{"formula": "(110)-oriented Co1 Ti1 surface", "sg": "Pm-3m", "case": "film 12.5 angstroms in thickness", "xc": "DFT (PBEsol)", "⟨d_NN⟩ [angstrom]": 2.487, "height difference between the highest and lowest nuclei in the film [angstrom]": 10.57, "shortest interatomic contact [angstrom]": 2.358}
{"formula": "RuIrSi4", "sg": "R-3m", "case": "(11-20) surface, 5.7 Å film", "xc": "DFT (PBEsol)", "specific surface energy [J/m^2]": 1.6}
{"formula": "InGa2Al3As2P4", "sg": "P1", "case": "neutral Al vacancy (site 3 of 3), 36-atom cell", "xc": "DFT (PBEsol)", "mean outward NN displacement Δr around the defect [angstrom]": -0.210, "maximum host-atom displacement [angstrom]": 0.583}
{"formula": "Cu3 Fe1", "sg": "P4/mmm", "xc": "EAM (force field)", "elastic stiffness c44 [GPa]": 69.86, "ν_H": 0.360, "aggregate compressional wave velocity V_P [km/s]": 4.662, "S-wave velocity of the polycrystalline material [km/s]": 2.179, "Debye temperature derived from elastic moduli [K]": 320.0}
{"formula": "F2 H1 Na1", "sg": "I4/mcm", "case": "neutral Na vacancy (V_Na), 32-atom supercell, referenced to the pure elements", "xc": "DFT (r2SCAN)", "ΔE_f [eV]": 7.2}
{"formula": "(110)-oriented Hf1 N2 Ti1 surface", "sg": "P4/mmm", "case": "film 6.6 angstroms in thickness", "xc": "DFT (PBE)", "workfunction [eV]": 2.5}
{"formula": "Mo1 N1", "sg": "P63/mmc", "case": "O replacing N (O_N), 1 out of 16", "xc": "DFT (PBE)", "a-axis length [angstrom]": 2.862, "length of lattice vector c [angstrom]": 11.44, "mean distance between the dopant and its 6 nearest neighbours [angstrom]": 2.241, "relative change in volume per atom [%]": 0.421}
{"formula": "Nb1 O8 Ru2 Ti1", "sg": "Cmm2", "case": "neutral Ru vacancy (V_Ru) (site 2 of 2), 24 atoms per supercell", "xc": "DFT (PBEsol)", "mean outward NN displacement Δr around the defect [angstrom]": 0.114, "maximum host-atom displacement [angstrom]": 0.310}
{"formula": "In1 Sb1", "xc": "WC", "remark": "doubtful: it includes the strain energy of another functional's geometry", "formation energy [eV/atom]": -0.1, "experimental value": "formation enthalpy = -30.5 kJ/mol, or -0.158 eV/atom"}
{"formula": "delta-HfN", "xc": "PW91", "near-Fermi-level density of states (DOS, window half-width ≈ 0.4 eV) [states/eV per atom]": 0.302}
{"formula": "(010)-oriented As1 Ga1 In1 P1 surface", "sg": "Pmc21", "case": "film 7.2 angstroms in thickness", "xc": "AM05", "remark": "doubtful: it includes the strain energy of another functional's geometry", "specific surface energy [J/m^2]": 0.5}
{"formula": "Ga1 S1", "case": "Se replacing S (Se_S) in a sheet, 1 out of 18", "xc": "DFT (PBE)", "ionization potential (IP) [eV]": 6.0}